Calculated properties

Calculations on Cu3Zr2TiN6 [C2/m] with r2SCAN yield a formation energy of -0.62 eV/atom.
With r2SCAN, we obtain for HfZrV2Ge2 [I4mm] a formation energy of -0.71 eV/atom.
With PBEsol, we obtain for K2Pb2Se3 [C2/m] a mean electron effective mass of 0.72 m_e.
With HSE06, we obtain for MgZn5S4Te2 [P3m1] a calculated smallest direct gap of 1.222 eV.
With LDA, we obtain for Ni5AuSn6 [R-3] (at 8 GPa) a volume of 16.4 Å³/atom.
With LDA (VWN), we obtain for MgSm2Y [P4mm] a net magnetic moment of 3.22 μB/atom.
Calculations on AlBAs2 [R3m] (-3% uniaxial strain along [1-100]) with PBEsol on HSE06 bands with spin–orbit coupling (remark: doubtful) yield an electron mobility at 300 K (along the stress) of 504.7 cm²/(V s), a hole mobility at 300 K (mean over directions) of 640.4 cm²/(V s), a hole mobility at 300 K (along the stress) of 1230 cm²/(V s) and a hole mobility at 300 K (across the stress, on average) of 345.7 cm²/(V s).
With rVV10, we obtain for manganese aluminum [P4/mmm] a net magnetic moment of 0.91 μB/atom.
With HSE06, we obtain for Cu3Au-type TaIr3 (at 6 GPa) a calculated band gap of 0.00 eV.
With optPBE-vdW, we obtain for Zr3TiV2C6 [P3m1] a volume of 11.3 Å³/atom.
Calculations on GaAl2P3 [C222] with DSH yield a calculated band gap of 2.39 eV.
With r2SCAN, we obtain for BeAg2SiS4 [I-4] a volume of 19.1 Å³/atom.
With r2SCAN, we obtain for wurtzite ZnS [P63mc] a mean lattice thermal conductivity at 300 K of 37.05 W/(m K), a lattice thermal conductivity along the c axis at 300 K of 37.13 W/(m K) and a mean lattice thermal conductivity at 300 K with a single isotope of each element of 41.05 W/(m K). When ZnS (F-43m) is measured, the thermal conductivity is 27 W/(m K) (300 K). When ZnS (phase not stated) is measured, the thermal conductivity is 0.27 W/(cm K) (300 K, pulse method).
With PBEsol, we obtain for Hf2ZrTa3Cu2 [I4mm] (remark: doubtful: it relaxed to a cell whose proportions differ from the given one's by over 8%) a volume of 17.5 Å³/atom.
With LDA, we obtain for lead(IV) sulfide [I4/mcm] (+1.2% uniaxial strain along [100]) an energy relative to the unstrained cell of 0.392 meV/atom and a uniaxial stress, positive in tension of 0.478 GPa.
With PBEsol, we obtain for Ta2NiIrPt2Zn2 [C222] (+1.6% biaxial strain in the (001) plane) a lowest optical phonon at the zone centre (negative if imaginary) of 61.87 cm⁻¹.
With SOGGA11, we obtain for CaRuCuSi2 [I-4m2] a density of states within about 0.2 eV of the Fermi level of 0.565 states/eV per atom.
With r2SCAN, we obtain for Mg4TaPN6 [Cm] (remark: without LO-TO splitting) a highest zone-center phonon frequency of 933 cm-1.
With HISS, we obtain for Ba2IrZnN [P4/mmm] a density of states within about 0.2 eV of the Fermi level of 0.418 states/eV per atom, a shear modulus (Hill average) of 33.27 GPa, a Young's modulus (Hill average) of 85.11 GPa, an elastic constant C11 of 96.72 GPa, an elastic constant C12 of 17.71 GPa and an elastic constant C13 of 25.86 GPa.
With HSE06, we obtain for magnesium acetylide [P42/mnm] (+1.6% biaxial strain in the (110) plane) a calculated band gap of 3.89 eV.
Calculations on In2Ga4AsP3Sb2 [C2] with PET-OMat-S+D3(BJ) (machine-learned potential) yield a volume of 25.1 Å³/atom.
With r2SCAN, we obtain for NiAs-type SnCu [P63/mmc] a formation energy of 0.01 eV/atom.
Calculations on Ga3Al2BN6 [P3m1] with PET-OMat-S (machine-learned potential) yield a volume of 10.4 Å³/atom.
With SevenNet-0+D3(BJ) (machine-learned potential), we obtain for SrPbSn2O6 [Imm2] a formation energy of -1.97 eV/atom.